AM05 predicts that MgAg2SiSe2S2 in Pc has an E_form of -0.5 eV/atom.
PET-MAD-S 1.6 (machine-learned potential) gives CaLa2GeN in P4/mmm a bulk modulus B0 of 74 GPa.
DFT-r2SCAN gives Si2SO3 in C2 a D_calc of 2.271 g/cc, a mean distance to the closest neighbouring atom of 1.698 Å, a lattice constant a of 8.855 Å, a lattice parameter b of 4.845 Å, a lattice constant c of 5.356 Å and a conventional unit cell angle β of 119.9 degrees.
DFT-r2SCAN gives Cs5F4Cl in C2/m (+3.38% [100]/[010] shear strain) (remark: without LO-TO splitting) a highest phonon wavenumber at q = 0 (without LO–TO splitting) of 203 1/cm.
SevenNet-l3i5 (machine-learned potential) predicts that MgCd5 in P-62m has an average volume per atom of 22 A^3/atom.
SCAN+rVV10 gives Pt in Fm-3m an average volume per atom of 15 A^3/atom. In experiments on it, the volume is 15.09 Å³/atom (diffraction).
DFT-r2SCAN gives TiV2MoN4 in P3m1 a density of states within about 0.2 eV of the Fermi energy of 0.520 states/eV per atom, a polycrystalline shear modulus in the Voigt-Reuss-Hill approximation of 224.1 GPa, an isotropic Young's modulus in the Voigt–Reuss–Hill (VRH) scheme of 549.6 GPa, a single-crystal elastic constant C11 of 571.1 GPa, a single-crystal elastic constant C12 of 195.7 GPa and a single-crystal elastic constant C13 of 173.8 GPa.
AM05 gives Cs2BaCaZnSe4 in Cm (remark: doubtful: it includes the strain energy of another functional's geometry) a ΔE_mix vs. C2/m Cs2BaZn2Se4 and C2/m Cs2BaCa2Se4 of 5.130 meV/atom.
PBEsol+D3(BJ) predicts that BaZnO2 in Cmcm (+1% biaxial strain parallel to (010)) has an average volume per atom of 15 A^3/atom. In the lab, unstrained BaZnO2 (P3121) shows a volume of 17.00 Å³/atom (diffraction).
HSE12s gives In4P3Sb in Pmm2 a calculated bandgap energy of 0.6 eV.
DFT-HSE06 gives AlIn3P3Sb in Pm an E_form of -0.3 eV/atom.
rMS-RPBEl gives MgCu4In in F-43m an E_form of -0.1 eV/atom.